Simulation summary

AgCd₂AlSe₄ (I4̄2m, #121) by N12 (remark: doubtful) -> total (electronic + ionic) dielectric constant 10.6
gallium(II) sulfide (Pnnm, #58), uniaxially strained by +2% along [100] by GGA-PBEsol -> total (electronic + ionic) dielectric constant 11.2; vs experimental value: unstrained GaS (P63/mmc): static permittivity = 8.63 (average over crystal directions)
strontium peroxide (Pa3̄, #205) by GGA-PBEsol -> total (electronic + ionic) dielectric constant 12.8
MgGeAsP (I2₁2₁2₁, #24) by r²SCAN -> total (electronic + ionic) dielectric constant 11.3
CuBS2 (I-42d), +3% biaxial strain in the (110) plane by r²SCAN -> total (electronic + ionic) dielectric constant 9.5
Sr₂LuAsO₆ (Fm3̄m, #225) by BLYP -> total (electronic + ionic) dielectric constant 37.6
SnO2 (I-4) by r²SCAN -> total (electronic + ionic) dielectric constant 5.1; vs experimental value: SnO2 (cassiterite, P42/mnm): static permittivity = 14 (natural mineral, dielectric-liquid separation method)
Rb₂Na₂MgZn₃P₄ (Fmm2, #42) by r²SCAN (remark: doubtful) -> total (electronic + ionic) dielectric constant 13.9